According to revPBE+D3, ZrGeTe$_4$ (space group Cmc2$_1$) has a cell length a of 3.934 Å, a length of lattice vector b of 15.347 Å and a length of lattice vector c of 10.846 Å. In experiments on it, a = 3.986, b = 15.95, c = 11.021 Å (orthorhombic layered, single crystal XRD, on the paper's own axes).
At the r2SCANh level, LiCu3TiS4 (space group P-43m) shows a cell length a of 5.477 Å. As measured, it has a = 5.506 Å (single crystal, 293 K, single-crystal X-ray diffraction).
According to PBE+D3, Al$_4$BaSe$_7$ (space group Pc) has a cell length a of 7.627 Å, a length of lattice vector b of 6.493 Å, a length of lattice vector c of 14.628 Å and a lattice parameter β of 121.23 degrees.
At the revTPSS level, B2 zirconium cobalt shows a cell length a of 3.168 Å. Measurements on ZrCo (Pm-3m) find a = 3.196 Å (X-ray diffraction).
At the revPBE+D3 level, CsCl-type IrY shows a cell length a of 3.378 Å. Experiment gives IrY (Pm-3m) a = 3.4 Å.
At the r2SCAN0 level, mercury chromium selenide (HgCr$_2$Se$_4$) (space group Fd$\bar{3}$m) shows a cell length a of 10.797 Å. Experimentally, HgCr2Se4 (Fd-3m) has a = 10.753 Å (spinel, 298 K).
At the optB86b-vdW level, SrSn2Se4 (space group Fdd2) (remark: it relaxed far from the starting structure) shows a cell length a of 21.017 Å, a length of lattice vector b of 21.193 Å and a length of lattice vector c of 14.937 Å. As measured, SrSn2Se4 (Fdd2) has a = 21.892, b = 21.893, c = 13.547 Å (293 K, diffraction, on the paper's own axes).
According to r2SCANh, PtCe (space group Cmcm) has a cell length a of 3.925 Å, a length of lattice vector b of 11.224 Å and a length of lattice vector c of 4.448 Å. In experiments on it, a = 3.884, b = 10.845, c = 4.516 Å (diffraction, on the paper's own axes).
At the vdW-DF-cx level, monoclinic molybdenum dioxide (space group P2$_1$/c) shows a cell length a of 5.537 Å, a length of lattice vector b of 4.870 Å, a length of lattice vector c of 5.625 Å and a lattice parameter β of 120.19 degrees. Experiment gives it a = 4.86, c = 2.79 Å (distorted rutile, rutile-type subcell of distorted structure, on the paper's own axes).
According to PBE0, gamma-silver tungsten oxide (space group Fd$\bar{3}$m) has a cell length a of 9.428 Å. Measurements on it find a = 9.335 Å (powder X-ray diffraction).
At the PBE+D3 level, ZnS2 (space group Pa-3) shows a cell length a of 5.911 Å. In experiments on it, a = 5.954 Å (pyrite, synthesized under high pressure).
At the BEEF-vdW level, Sn$_4$Ni$_3$ (space group C2/m) shows a cell length a of 12.388 Å, a length of lattice vector b of 4.133 Å, a length of lattice vector c of 5.305 Å and a lattice parameter β of 105.25 degrees. Experimentally, Sn4Ni3 (C2/m) has a = 12.214, b = 4.06, c = 5.219 Å (diffraction, on the paper's own axes).
According to LDA, K3SbS4 (space group Cmc21) has a cell length a of 10.316 Å, a length of lattice vector b of 10.969 Å and a length of lattice vector c of 7.471 Å. When it is measured, a = 10.712, b = 11.289, c = 7.705 Å (diffraction, on the paper's own axes).
According to GGA-PBE, Ba2GdInSe5 (space group Cmc21) has a cell length a of 4.323 Å, a length of lattice vector b of 19.191 Å and a length of lattice vector c of 13.457 Å. In the lab, it shows a = 4.269, b = 18.79, c = 13.269 Å (153 K, diffraction, on the paper's own axes).
According to vdW-DF2, olivine-type beryllium aluminum oxide has a cell length a of 9.603 Å, a length of lattice vector b of 5.589 Å and a length of lattice vector c of 4.502 Å. When it is measured, a = 9.396, b = 5.471, c = 4.424 Å (298 K, diffraction, on the paper's own axes).
According to HSEsol, Cs2ZnGe3Se8 (space group P2_12_12_1) has a cell length a of 7.563 Å, a length of lattice vector b of 12.903 Å and a length of lattice vector c of 17.547 Å. Measurements on it find a = 7.576, b = 12.619, c = 17.654 Å (293 K, diffraction, on the paper's own axes).
At the HSE level, C15 Al$_2$Ca (space group Fd$\bar{3}$m) shows a cell length a of 7.994 Å. In the lab, Al2Ca (Fd-3m) shows a = 8.04 Å (C15 (Cu2Mg type), diffraction).
At the optB86b-vdW level, α-Sn (space group Fd-3m) shows a cell length a of 6.588 Å. When Sn (Fd-3m) is measured, a = 6.491 Å (cubic (FCC lattice)).
At the vdW-DF3-opt2 level, Sc5Si3 (space group P63/mcm) shows a cell length a of 7.850 Å and a length of lattice vector c of 5.776 Å. As measured, it has a = 7.861, c = 5.812 Å (cell quoted from ICSD entry 23932).
According to SCAN, strontium hexaboride (SrB$_6$) (space group Pm$\bar{3}$m) has a cell length a of 4.175 Å. In experiments on SrB6 (Pm-3m), a = 4.198 Å (CaB6 type, 300 K, X-ray diffraction).
According to GGA-PBE, Heusler MnRu$_2$Ge has a cell length a of 6.002 Å. When it is measured, a = 5.985 Å (powder).
At the BEEF-vdW level, LaNi12B6 (space group Cmc21) shows a cell length a of 9.657 Å, a length of lattice vector b of 7.450 Å and a length of lattice vector c of 11.148 Å. Measurements on it find a = 9.598, b = 7.414, c = 11.075 Å (diffraction, on the paper's own axes).
At the HSE level, chalcopyrite cadmium germanium phosphide shows a cell length a of 5.752 Å and a length of lattice vector c of 10.864 Å. As measured, it has a = 5.741, c = 10.775 Å.
At the r2SCAN+D4 level, AuHf (space group P4/nmm) shows a cell length a of 3.483 Å and a length of lattice vector c of 6.315 Å. When AuHf (P4/nmm) is measured, a = 3.46 Å (TiCu type (B11)).
At the GGA-PBEsol level, tetragonal scheelite bismuth orthovanadate shows a cell length a of 5.107 Å and a length of lattice vector c of 11.575 Å. Measurements on BiVO4 (I41/a) find a = 5.147, c = 11.722 Å (tetragonal scheelite type).
According to vdW-DF3-opt2, ferroelectric LN (space group R3c) has a cell length a of 5.139 Å and a length of lattice vector c of 13.888 Å. In experiments on it, a = 5.149, c = 13.862 Å (ferroelectric rhombohedral, hexagonal setting, X-ray powder diffraction).
According to BEEF-vdW, InSmBa$_2$Se$_5$ (space group Cmc2$_1$) has a cell length a of 4.361 Å, a length of lattice vector b of 19.340 Å and a length of lattice vector c of 13.590 Å. Experimentally, InSmBa2Se5 (Cmc21) has a = 4.287, b = 18.805, c = 13.25 Å (153 K, diffraction, on the paper's own axes).
At the r2SCAN+rVV10 level, Sr3Ga3TaSi2O14 (space group P321) shows a cell length a of 8.266 Å and a length of lattice vector c of 5.066 Å. In the lab, it shows a = 8.293, c = 5.078 Å (diffraction).
At the BEEF-vdW level, tetragonal TlInTe2 (space group I4/mcm) shows a cell length a of 8.824 Å and a length of lattice vector c of 7.403 Å. Measurements on TlInTe2 (I4/mcm) find a = 8.478, c = 7.186 Å (diffraction).
At the r2SCAN+rVV10 level, antifluorite dirubidium oxide shows a cell length a of 6.691 Å. Measurements on Rb2O (Fm-3m) find a = 6.742 Å (cubic).
At the BLYP level, Sn$_3$Zr$_5$ (space group P6$_3$/mcm) shows a cell length a of 8.654 Å and a length of lattice vector c of 5.895 Å. In experiments on Sn3Zr5 (P63/mcm), a = 8.46, c = 5.78 Å (D8_8 type, single crystal, X-ray diffraction).
According to HSEsol, B2 MgY has a cell length a of 3.784 Å. When it is measured, a = 3.76 Å (CsCl type).